Computed values

Formula & Symmetry & System & Theory & Remark & Volume [Å³ per atom] & experiment \\
\hline
Fe5Ni & Cmmm & - & PBEsol & - & 10.8 & - \\
ordered InSe$_{0.875}$S$_{0.125}$ & Pm, monoclinic & - & LDA & - & 27.8 & - \\
Hf$_{2}$ZrNbO$_{8}$ & Amm2, orthorhombic & -0.5% (010) biaxial strain & PET-OMAD-S (machine-learned potential) & - & 10.7 & - \\
CaB$_{2}$SnO$_{6}$ & R-3, rhombohedral & P = 3 GPa & PET-OMat-S (machine-learned potential) & - & 11.1 & CaB2SnO6 (R-3) at ambient pressure: volume = 10.96 Å³/atom (diffraction) \\
YSiGeNbS$_{8}$ & I-4m2, tetragonal & - & r²SCAN & - & 22.0 & - \\
rocksalt VC & Fm-3m, cubic & - & RPBE & - & 9.2 & volume = 9.14 Å³/atom (diffraction) \\
RhTe2 & Pnnm & +1% uniaxial strain along [010] & PET-OMat-S (machine-learned potential) & - & 24.5 & unstrained RhTe2 (Pa-3): volume = 22.27 Å³/atom (diffraction) \\
rocksalt KCl & Fm-3m, cubic & P = 1 GPa & PBE & - & 30.7 & KCl (Fm-3m) at ambient pressure: volume = 31.15 Å³/atom (diffraction) \\
MoMn & P4/mmm & - & PET-OMat-S (machine-learned potential) & - & 13.4 & - \\
ScGa$_{2}$AlO$_{6}$ & R3, rhombohedral & +3% (0001) biaxial strain & MACE-MPA-0 (machine-learned potential) & - & 10.5 & - \\
Cd$_{2}$ZnS$_{3}$ & I-4m2, tetragonal & +1% axial strain in the [100] direction & PBEsol & - & 22.9 & - \\
SnSiO4 & C2 & at 2 GPa & rigid-ion Morse (force field) & doubtful: it relaxed to a cell whose proportions differ from the given one's by over 8% & 17.7 & - \\
NaLiMn$_{2}$S$_{4}$ & Pmm2, orthorhombic & +1% (001) biaxial strain & PBE & not the ground state & 17.8 & - \\
ordered CdS$_{0.25}$Se$_{0.75}$ & P4/mmm, tetragonal & - & LDA & - & 21.3 & - \\
zincblende GaP & - & - & PBEsol & - & 20.1 & volume = 20.24 Å³/atom (diffraction) \\
BaVO$_{3}$ & Pm-3m, cubic & - & PBEsol & - & 12.0 & - \\
CdZnSeTe & Pmm2 & -1% biaxial strain in the (001) plane & rev-vdW-DF2 & - & 29.4 & - \\
Ga$_{5}$NP$_{3}$As & Cm, monoclinic & - & PET-OMat-S (machine-learned potential) & - & 19.3 & - \\
La$_{2}$MgIn$_{9}$ & P-3m1, trigonal & +3% (0001) biaxial strain & r²SCAN & - & 27.4 & - \\
Sn2SSeTe2 & C2/m, #12 & - & PBE & - & 30.3 & - \\
SnSiGe2 & P3m1 & -0.75% biaxial strain in the (0001) plane & PBEsol & - & 24.4 & - \\
ordered Si$_{0.5}$Ge$_{0.4}$Sn$_{0.1}$ & R3m, rhombohedral & - & PBE & - & 23.1 & - \\
CdZnTe2 & P3m1 & +3% biaxial strain in the (0001) plane & PET-OMAD-S (machine-learned potential) & - & 32.3 & - \\
Sr$_{4}$Fe$_{4}$O$_{11}$ & Cmmm, orthorhombic & -2% axial strain in the [001] direction & MACE-MPA-0 (machine-learned potential) & - & 12.7 & unstrained Sr4Fe4O11 (Cmmm): volume = 12.17 Å³/atom (diffraction) \\